Computed values

Calculations on AuGaGeSe₄ [No. 82] (+6.75% [001]/[100] shear strain) with DFT-PBE yield a computed E_gap of 0.46 eV. With LAK, we obtain for ReSTe [No. 187] a net magnetization of 0.29 μ_B/atom. With DFT-PBEsol, we obtain for Mg₄SnN₄ [No. 215] a bulk modulus B of 118 GPa. Calculations on Ba₂CuCrF₈ [No. 69] with DFT-PBE (remark: doubtful) yield a density of electronic states g(E) within roughly 0.4 eV on either side of the Fermi level of 0.389 states/eV per atom and a spin polarization near the Fermi level of 43.35 %. With DFT-r2SCAN, we obtain for Ti₃CN₂ [No. 12] a computed E_gap of 0.00 eV. Calculations on MnNi₄ [No. 166] with LDA (VWN) yield a density of electronic states g(E) within roughly 0.2 eV on either side of the Fermi level of 1.742 states/eV per atom, a spin polarization near the Fermi level of -34.25 % and a largest atomic spin magnetic moment of 0.463 Bohr magnetons. In the lab, Ni0.8Mn0.2 (alloy) shows an ordered moment of 0.98 μB (for Mn, 96 K, in 20 kOe field, neutron diffuse scattering). Calculations on ScMn2SbO6 [Fm-3m] with DFT-r2SCAN (remark: not the ground state) yield a largest atomic spin magnetic moment of 4.699 Bohr magnetons. Experimentally, ScMn2SbO6 (R3) has an ordered moment of 4.62 μB (for Mn, 4 K, neutron powder diffraction). With PBE+D3(BJ), we obtain for ordered In₀.₅Ga₀.₅S [No. 187] (-0.75% [11̄00] uniaxial strain) a volume of 23.8 Å^3/atom. Calculations on CaSe₂ [No. 139] (+3% [001] uniaxial strain) with PBE+D3(BJ) yield a lattice parameter along the a axis of 3.904 Å, a lattice parameter c of 10.20 Å, a volumetric mass density of 4.232 g/cm3, a mean nearest-neighbour (NN) spacing of 2.649 Å, a shortest center-to-vertex distance in the Se coordination polyhedron of 2.462 Å and a longest Se–neighbour distance in the first coordination sphere of 2.462 Å. With DFT-PBEsol, we obtain for lead zirconate titanate 50/50 (Pb₂ZrTiO₆) [No. 123] (pressure: 5 GPa) a lattice parameter along the a axis of 5.636 Å, a lattice parameter c of 4.024 Å, a volumetric mass density of 8.439 g/cm3, a mean nearest-neighbour (NN) spacing of 2.130 Å, a shortest center-to-vertex distance in the Pb coordination polyhedron of 2.818 Å and a longest Pb–neighbour distance in the first coordination sphere of 2.832 Å. With PBE0@PBE, we obtain for Mg₃Zn₅SSe₇ [No. 6] ((010)-plane biaxial strain: +1.5%) a computed Eg^dir of 3.115 eV. With DFT-PBE, we obtain for Er3Ni6As2P4 [Immm] a formation enthalpy of -0.92 eV per atom. With DFT-PBE, we obtain for TlInN₂ [No. 156] ((101̄0)-plane biaxial strain: +2%) a volume of 18.0 Å^3/atom. With DFT-r2SCAN, we obtain for Al₂B₄N₃Sb₃ [No. 156] a density of electronic states g(E) within roughly 0.4 eV on either side of the Fermi level of 0.243 states/eV per atom. With MACE-MPA-0 (machine-learned potential), we obtain for Sr2TiMnO6 [P4/mmm] (P4/mmm order with 33% unlike pairs) a configurational energy (Fm3̄m ordering taken as zero) of 10.07 meV/atom. Calculations on HfGe3O8 [P-42m] with DFT-r2SCAN yield a computed Eg^dir of 2.594 eV. With DFT (LDA), we obtain for ordered PtGe₀.₅Si₀.₅ [No. 11] ((001)-plane biaxial strain: -0.5%) a density of electronic states g(E) within roughly 0.2 eV on either side of the Fermi level of 0.250 states/eV per atom. With MACE-MPA-0+D3(BJ) (machine-learned potential), we obtain for ordered W₀.₅Mo₀.₅S₂ [No. 6] ((001)-plane biaxial strain: +2.25%) an energy difference ΔE with respect to the unstrained lattice of 17.94 meV/atom and a mean biaxial stress (tension positive) of 6.830 GPa. Calculations on ordered HgS₀.₂₅Te₀.₇₅ [No. 25] with PBE0 yield a computed Eg^dir of 0.663 eV. With DFT (LDA), we obtain for silicon dioxide (SiO₂) [No. 180] ((112̄0)-plane biaxial strain: +3%) an effective mass of electrons of 0.53 m_0. When SiO2 (amorphous) is measured, the electron mass is 0.5 m_e (film, tunnelling effective mass, thermally grown thin oxide, Fowler-Nordheim tunnelling). Calculations on NaBiS2 [R-3m] (+1.6% biaxial strain in the (0001) plane) with DFT-PBEsol (remark: without LO-TO splitting) yield a maximum zone-center phonon frequency (no LO-TO splitting) of 246 1/cm. With DFT-PBE, we obtain for hexagonal barium vanadium trisulfide a volumetric mass density of 4.215 g/cm3, a mean nearest-neighbour (NN) spacing of 2.575 Å, a lattice parameter along the a axis of 6.732 Å, a lattice parameter c of 5.711 Å and an avg. NN distance at the V site (6 neighbors) of 2.377 Å. Experimentally, it has a density of 4.28 g/cm³ (hexagonal, X-ray diffraction) and a = 6.713, c = 5.615 Å (hexagonal, 300 K, synchrotron powder XRD). With DFT-HSE06, we obtain for GeSbCl [No. 156] (cell parameters taken from SnSbCl) a computed E_gap of 0.00 eV. With DFT-PBEsol, we obtain for Al₃InSb₂As₂ [No. 25] a directionally averaged hole effective mass (harmonic mean) of 0.124 m_0, a VRH shear modulus G of 30.15 GPa, an E_VRH of 77.15 GPa, a VRH Poisson's ratio of 0.279 and an empirically predicted hardness HV of 4.553 GPa.